crystal; symmetry; system; functional; calculated bandgap [eV]; lab value
monoclinic Li₃PSO₃; Cm; -; DFT-HSE06; 5.74; -
hexagonal CaAgBi; P6₃mc; (10-10) surface plane, 8.3 Å thick layer; DFT-HSE06; 0.42; -
Ti₃SiC; -; (001)-oriented film, about 12 Å thick, orientation given in the ordered crystal's axes, with tantalum in place of the outermost titanium; DFT-r2SCAN; 0.00; -
tetragonal SrHfPd₂; P4/mmm; -; DFT-r2SCAN; 0.00; -
Ca₃IrAl₃Si₂; -; (10-10)-oriented film, about 12 Å thick, orientation given in the ordered crystal's axes, with barium in place of the outermost calcium; DFT-HSE06; 0.00; -
monoclinic Ag₂Ga₂GeO₆; C2/m; -; DFT-PBEsol; 0.93; -
orthorhombic BiNbO₄; Cmc2₁; (110) surface plane, 11.3 Å thick layer; DFT-HSE06; 3.87; bulk BiNbO4 (Pnna): band gap 3.08 eV (powder, diffuse reflectance)
monoclinic Zr₄SeS; C2/m; -; HISS; 0.00; -